First-principles data

formula & symmetry & case & theory & remark & result & observed \\
\hline
YSc2GaN4 & I4/mmm & -1% biaxial strain in the (100) plane & SevenNet-l3i5 (machine-learned potential) & - & V/N 11.9 Å³ per atom & - \\
In2GaAlO6 & Cm & +2% biaxial strain in the (001) plane, other dimensions held & DFT-PBEsol & - & calculated energy band gap 1.26 eV & - \\
MgCdZn2O4 & Pm & - & MACE-MPA-0 (machine-learned potential) & without LO-TO splitting & highest-frequency Γ mode without LO–TO splitting 559 cm-1 & - \\
layered perovskite Sr2RuO4 & I4/mmm & - & DFT-PBE & - & lattice parameter a 3.880 Å; c-axis length 12.88 Å; mass density 5.828 g/cm3; mean nearest-neighbor separation 2.128 Å; minimum first-shell coordination distance d_min of O 1.940 Å; d_max from O to its first coordination shell 2.093 Å & a = 3.864, c = 12.73 Å (100 K, synchrotron powder XRD), density = 5.911 g/cm³ (K2NiF4 type) \\
SrCaMn2O6 & Fm-3m & - & DFT-PBE & not the ground state & total magnetic moment per atom 0.60 μ_B/atom & - \\
TiGe & P63mc & on the lattice of SnGe & MACE-MPA-0 (machine-learned potential) & without LO-TO splitting & highest-frequency Γ mode without LO–TO splitting 194 cm-1 & - \\
YGaSb2 & C222_1 & constrained to the LaGaSb2 lattice & DFT-PBEsol & - & mean nearest-neighbor separation 2.922 Å; average Y-site bond length (10 nearest neighbors) 3.311 Å & - \\
PtAuIn4 & R-3m & (0001) plane strained biaxially by +2.25% & SevenNet-l3i5 (machine-learned potential) & - & V/N 24.1 Å³ per atom & - \\
SnPt2S2Te3Se & - & two-dimensional (2D) nanosheet, uniaxial strain of -1.2% parallel to the shortest primitive vector & PBE0@PBE & - & calculated direct band gap 2.459 eV & - \\
GaAlB2N4 & P3m1 & - & PET-OMat-S (machine-learned potential) & doubtful: it includes the strain energy of another functional's geometry & enthalpy of formation -0.29 eV/atom & - \\
SnGeSe2 & P21/m & - & SCAN & doubtful: it includes the strain energy of another functional's geometry & enthalpy of formation -0.28 eV/atom & - \\
C & Fd-3m & - & HSE03 & - & calculated direct band gap 6.762 eV & smallest direct gap = 7.4 eV (diamond, 298 K) \\
PdNiTe4 & P2/m & - & PBE+D3(BJ) & - & DOS near E_F (about ±0.2 eV) 0.486 states/eV per atom & - \\
Fe2SnSi & P-6m2 & - & revTPSS & doubtful: it includes the strain energy of another functional's geometry & enthalpy of formation -0.10 eV/atom & - \\
Y6InGaN8 & C2/m & -0.8% strain applied along the [010] axis & DFT (LDA) & - & lattice parameter a 21.54 Å; unit-cell edge length b 3.345 Å; c-axis length 5.854 Å; mass density 6.564 g/cm3; mean nearest-neighbor separation 2.332 Å; minimum first-shell coordination distance d_min of In 2.316 Å & - \\
CsCl-type ZrCu & - & - & TPSS & - & calculated energy band gap 0.00 eV & - \\